Computed values

Y2Ni3Ga (space group R-3m, No. 166) was studied in r2SCAN, where its heat of formation equals -0.46 eV per atom. In experiments on Sc2S3 (Fddd), the formation enthalpy is -1171.5 kJ/mol (298 K). Sc2S3 (scandium(III) sulfide) (space group P21/m, No. 11) was studied in r2SCAN+rVV10, where its heat of formation equals -2.17 eV per atom. When V2AlC (P63/mmc) is measured, the formation enthalpy is -188 kJ/mol, or -0.488 eV per atom (give or take 0.037, at 298 K, from a reaction's equilibrium temperature). Within r2SCAN, vanadium aluminum carbide MAX phase (space group P63/mmc, No. 194) is found to have a heat of formation of -0.59 eV per atom. Within r2SCAN, Mg38HgS39 (space group P4, No. 75) is found to have a heat of formation of -1.60 eV per atom. La4RhTe3 (space group I4132) was studied in r2SCAN+rVV10, where its heat of formation equals -1.54 eV per atom. Within r2SCAN+rVV10, ScSiTe3 (space group R-3, No. 148) is found to have a heat of formation of -0.80 eV per atom. Within r2SCAN+rVV10, BiTiRuO6 (space group P312) is found to have a heat of formation of -1.97 eV per atom. Within r2SCAN, BaMgBeAl2N4 (space group I4/m, No. 87) is found to have a heat of formation of -1.20 eV per atom. Within r2SCAN, CaAl2Si2 (space group P-3m1, No. 164) is found to have a heat of formation of -0.36 eV per atom. Within HSE06, BaHoCuTe3 (space group Cmcm, No. 63) is found to have a heat of formation of -1.48 eV per atom. Within r2SCAN+rVV10, RbYHf2O6 (space group P4/mmm, No. 123) is found to have a heat of formation of -3.42 eV per atom. TiP2O7 (space group P-1) was studied in r2SCAN+rVV10, where its heat of formation equals -2.73 eV per atom. Within HSE06, ZnSn(BO3)2 (space group R-3, No. 148) is found to have a heat of formation of -2.08 eV per atom. Within r2SCAN+rVV10, Nb2PdSe6 (space group C2/m) is found to have a heat of formation of -0.81 eV per atom. Sc2MgCo2 (space group P4/mbm, No. 127) was studied in r2SCAN, where its heat of formation equals -0.10 eV per atom. Within r2SCAN, KCuGeS3 (space group P2221, No. 17) is found to have a heat of formation of -0.72 eV per atom. Within r2SCAN+rVV10, CsRbPdGe2 (space group C2, No. 5) is found to have a heat of formation of -0.22 eV per atom. Cs2Cu2SnSe2S2 (space group Ima2, No. 46) was studied in r2SCAN+rVV10, where its heat of formation equals -0.82 eV per atom. Cu2ZnTiO4 (space group P2/m, No. 10) was studied in r2SCAN, where its heat of formation equals -1.81 eV per atom. RbCa23BiZr3O32 (space group Fmm2, No. 42) was studied in r2SCAN0, where its heat of formation equals -3.12 eV per atom. Within r2SCAN, Ti3TaC4 (space group C2/m, No. 12) is found to have a heat of formation of -0.96 eV per atom. Mg12Zn3NbTe16 (space group I-42m, No. 121) was studied in r2SCAN+rVV10, where its heat of formation equals -0.81 eV per atom. La2Ce3N6 (space group C2/m, No. 12) was studied in r2SCAN, where its heat of formation equals -1.48 eV per atom. Within r2SCAN, Fe5AlSb2 (space group I4/mmm, No. 139) is found to have a heat of formation of 0.02 eV per atom. Cd5Sn3Ge2N10 (space group I-4, No. 82) was studied in r2SCAN, where its heat of formation equals 0.04 eV per atom. Within r2SCAN, Ag5Cu2I8 (space group P-42m) is found to have a heat of formation of -0.26 eV per atom. Within r2SCAN+rVV10, Cs2Pr6MgBr20 (space group Fm-3m) is found to have a heat of formation of -2.03 eV per atom. In experiments on CuGa2O4 (Fd-3m), the formation enthalpy is -1228 kJ/mol (298 K). CuGa2O4 (copper(II) gallate) (space group P21/m, No. 11) was studied in r2SCAN+U+rVV10, where its heat of formation equals -1.77 eV per atom. KNaNi2Rh2AlSi3 (space group P4/nmm, No. 129) was studied in r2SCAN+rVV10, where its heat of formation equals -0.47 eV per atom. Within HSE06, Li2ZnZr2N4 (space group Pm, No. 6) is found to have a heat of formation of -1.13 eV per atom. CuVO3 (space group C2/m, No. 12) was studied in r2SCAN, where its heat of formation equals -1.89 eV per atom. Within r2SCAN, SrLaMgTaO6 (space group P21, No. 4) is found to have a heat of formation of -3.41 eV per atom.